## TiSi2 [Fm-3m]
DFT-LDA results
volume: 16.5 A^3/atom
experiment: TiSi2 (Fddd): volume = 14.14 Å³/atom (diffraction)

## YScB2N4 [Cm]
DFT-LDA results
volume: 11.5 A^3/atom

## NbTeF2 [P4/mmm]
GGA-PBEsol results
volume: 22.0 A^3/atom

## Zr7P4O8 [P-1]
SevenNet-l3i5 (machine-learned potential) results
volume: 16.3 A^3/atom

## IrNi3 [R-3m]
GGA-PBE results
volume: 12.2 A^3/atom

## Ba2ScTaO6 [Pmm2], -1.5% uniaxial strain along [100]
GGA-PBEsol results
volume: 13.7 A^3/atom

## SnGe [F-43m], -1.5% biaxial strain in the (001) plane
PET-OMAD-S (machine-learned potential) results
volume: 28.1 A^3/atom

## TiGeO4 [F-43m]
r²SCAN results
volume: 23.0 A^3/atom

## TeO2 [P43212]
PET-OMat-S (machine-learned potential) results
volume: 15.8 A^3/atom
experiment: volume = 14.66 Å³/atom (diffraction)

## Ca3Zn4P4 [Immm]
PET-OMAD-S (machine-learned potential) results
volume: 18.2 A^3/atom

## theta-Al2O3 [C2/m], -0.5% uniaxial strain along [010]
GGA-PBE results
volume: 9.6 A^3/atom
experiment: unstrained Al2O3 (C2/m): volume = 9.37 Å³/atom (diffraction)

## HfWO5 [Pmm2], +1% biaxial strain in the (001) plane
r²SCAN results
volume: 14.3 A^3/atom

## Zn3In2S6 [P3m1], +2.4% biaxial strain in the (0001) plane
r2SCAN+D4 results
volume: 21.9 A^3/atom
experiment: unstrained Zn3In2S6 (P3m1): volume = 22.29 Å³/atom (diffraction)

## In2Ga2SSe3 [P3m1]
MACE-MPA-0+D3(BJ) (machine-learned potential) results
volume: 26.7 A^3/atom

## HfZrO4 [Pc]
GGA-PBEsol results
volume: 11.5 A^3/atom

## HfSi7C8 [P3m1]
GGA-PBE results
volume: 11.1 A^3/atom

## B2 NiAl [Pm-3m]
PET-MAD-S 1.6 (machine-learned potential) results
volume: 11.7 A^3/atom
experiment: volume = 11.96 Å³/atom (diffraction)

## GaAlB2N4 [Pmm2]
DFT-LDA results
volume: 9.4 A^3/atom

## Mg6ZnS7 [R-3m], -0.75% biaxial strain in the (0001) plane
GGA-PBE results
volume: 17.5 A^3/atom

## Mn2Sb [P4/nmm], no spin
GGA-PBEsol results
volume: 14.4 A^3/atom
experiment: Mn2Sb (P4/nmm): volume = 18.17 Å³/atom (diffraction)

## Cs2Se [P63/mmc]
PBEsol+D3(BJ) results
volume: 36.6 A^3/atom

## Ti [P6/mmm], at 2 GPa
GGA-PBE results
volume: 16.9 A^3/atom
experiment: Ti (P63/mmc) at ambient pressure: volume = 17.66 Å³/atom (diffraction)

## elpasolite Cs2NaYBr6 [Fm-3m]
PET-OMAD-S+D3(BJ) (machine-learned potential) results
volume: 33.4 A^3/atom
experiment: volume = 36.12 Å³/atom (diffraction)

## Ti4MoAl3 [Cm], -3% biaxial strain in the (100) plane
GGA-PBEsol results
volume: 15.5 A^3/atom

## Pt5AgCu3Al3 [P2/m], -2% biaxial strain in the (100) plane
MACE-MPA-0 (machine-learned potential) results
volume: 14.0 A^3/atom

## ZrTiO4 [I-4m2], -1% biaxial strain in the (001) plane
DFT-LDA results
volume: 12.4 A^3/atom

## InAlNSb [Cm]
rVV10 results
volume: 21.2 A^3/atom

## Ti3W4 [Fmmm], +1.6% uniaxial strain along [001]
PET-MAD-S 1.6 (machine-learned potential) results
volume: 16.4 A^3/atom

## SiSn [Pm-3m]
r²SCAN results
volume: 21.0 A^3/atom

## AlB3Sb4 [P-43m]
PET-OMAD-S (machine-learned potential) results
volume: 20.5 A^3/atom

## Be2Cd3S4Te [I-4m2]
GGA-PBEsol results
volume: 21.6 A^3/atom

## InGa2AlP4 [Cm], +2% biaxial strain in the (010) plane
PET-MAD-S 1.6 (machine-learned potential) results
volume: 22.2 A^3/atom